C5H8BrIN2OS (P-1): theory against experiment

Volume: experiment: 13.41 Å³/atom (294 K, diffraction) | calculated: HSE06+D3(BJ) 12.89 Å³/atom; rVV10 12.9 Å³/atom; r²SCAN+rVV10 12.79 Å³/atom; r²SCAN+D3(BJ) 12.96 Å³/atom; SevenNet-l3i5+D3(BJ) (machine-learned potential) 12.86 Å³/atom